We ran r2SCAN+rVV10 on a neutral vacant S site (site 1 of 3) in W₃MoS₃Te₅ (P1, no. 1) (simulation box of 24 atoms) and found that its mean outward relaxation of the nearest neighbours around the defect is -0.064 angstrom and its maximum host-atom displacement Δr_max is 0.126 angstrom.

When a neutral Y-on-Pt antisite (5-fold site) in Y2Pt3AgGe4 (P-4m2) (30-atom cell) is calculated with DFT (r2SCAN), the density of electronic states g(E) within roughly 0.4 eV on either side of the Fermi level is 0.369 states/eV per atom.

We ran optB88-vdW on Cd₂MgZn₅Te₈ (Cm, no. 8) (remark: doubtful: it includes the strain energy of another functional's geometry) and found that its heat of formation is -0.43 eV/atom.

When a sheet of InGa3Se4 (Cm) (1 layer) is calculated with rVV10 (remark: doubtful), the electron affinity (EA) is 4.56 eV.

We ran DFT (r2SCAN) on a neutral Cu antisite on the Mn site in stannite-type CuMn₂InSe₄ (simulation box of 32 atoms) and found that its calculated largest energy gap near the Fermi level is 0.796 eV and its calculated gap between the highest occupied and lowest unoccupied levels is 0.000 eV.

We ran hybrid DFT (HSE06) on V4AuC2S (P-6m2) and found that its density of electronic states g(E) within roughly 0.4 eV on either side of the Fermi level is 0.459 states/eV per atom.

When a (112̄0) slab of Co₃NiAl₃ (R3m, no. 160) (5.3 Å thick) is calculated with DFT (r2SCAN) (remark: doubtful), the surface energy is 1.65 J/m².

When a Hg substitutional on Au in Au₂Cu₁₃ (P1̄, no. 2) (sublattice concentration 1/4) is calculated with DFT-LDA (remark: doubtful: it includes the strain energy of another functional's geometry), the substitutional energy is 0.03 eV.

When Eu₂IrPt₃ (R3̄m, no. 166) is calculated with mBEEF, the calculated energy band gap is 0.00 eV.

We ran N12 on a C substitutional on Zn in LiNbO3-type zinc metatitanate (sublattice concentration 1/8) (remark: doubtful: it includes the strain energy of another functional's geometry) and found that its substitutional energy is 4.08 eV.

When an In substitutional on Zn in Mg₂IrZn₂ (C2/c, no. 15) (sublattice concentration 1/12) is calculated with DFT (r2SCAN), the density of electronic states g(E) within roughly 0.4 eV on either side of the Fermi level is 0.331 states/eV per atom.

We ran DFT-LDA on a (101̄0) slab of Mg₃CuAl₃Ge₂ (P6̄2m, no. 189) (11.6 Å thick) and found that its density of electronic states g(E) within roughly 0.2 eV on either side of the Fermi level is 0.276 states/eV per atom.

We ran PET-MAD-S 1.6 (machine-learned potential) on a neutral vacant Cd site (site 5 of 6) in Cd₃STe₂ (P3m1, no. 156) (relative to the pure elements, supercell of 48 atoms) and found that its formation energy E_f is 2.38 eV.

We ran hybrid DFT (HSE06) on a (001) slab of Ti₄Nb₂Mo (P1̄, no. 2) (6.0 Å thick) (remark: doubtful: it includes the strain energy of another functional's geometry) and found that its surface energy is 2.29 J/m².

When CsCl-type ScPt is calculated with DFT (PBEsol), the volume per atom is 17.3 Å3/atom. In experiments on it, the volume is 17.48 Å³/atom (diffraction).

We ran HISS on a N substitutional on O (site 4 of 7) in SrHgAs₂O₇ (P1̄, no. 2) (sublattice concentration 1/28) and found that its calculated largest energy gap near the Fermi level is 3.832 eV, its calculated gap between the highest occupied and lowest unoccupied levels is 3.832 eV, its total magnetization of the cell is 1 μ_B and its largest single-site spin moment (m_max) is 0.641 μ_B.

We ran DFT (PBEsol) on Rb₂NaRhBr₆ (P3̄m1, no. 164) and found that its electron band mass is 1.00 m_0.

We ran DFT (PBEsol) on a Mo substitutional on Ta in TiTaNbRh (F4̄3m, no. 216) (sublattice concentration 1/8) and found that its substitutional energy is 0.27 eV.

When a neutral Cd antisite on the Mg site in Mg₂Cd₂S₃Te (Cmmm, no. 65) (relative to the pure elements, supercell of 32 atoms) is calculated with mBEEF (remark: doubtful: it includes the strain energy of another functional's geometry), the formation energy E_f is 1.67 eV.

When a Cl substitutional on Se in W₂S₃Se (P3m1, no. 156) (sublattice concentration 1/4) is calculated with DFT-LDA (remark: doubtful: it includes the strain energy of another functional's geometry), the substitutional energy is 0.64 eV.

We ran MGGAC on magnesium metasilicate post-perovskite (Cmcm, no. 63) and found that its calculated largest energy gap near the Fermi level is 6.617 eV and its calculated gap between the highest occupied and lowest unoccupied levels is 6.617 eV. Experiment gives MgSiO3 (enstatite, Pbca) a band gap of 8.8 eV (300 K, normal-incidence specular reflectance).

When a (101̄0) slab of ScNiSn (P6̄2m, no. 189) (6.2 Å thick) is calculated with DFT (r2SCAN), the density of electronic states g(E) within roughly 0.2 eV on either side of the Fermi level is 0.651 states/eV per atom.

We ran DFT (r2SCAN) on a neutral vacant Mg site (site 2 of 2) in MgZnO₂ (P4̄2₁m, no. 113) (simulation box of 32 atoms) and found that its total magnetization of the cell is 2 μ_B and its largest single-site spin moment (m_max) is 0.443 μ_B.

When strontium digermanide (R3̄m, no. 166) is calculated with DFT (r2SCAN), the unit-cell parameter a is 4.114 angstrom and the c is 31.93 angstrom.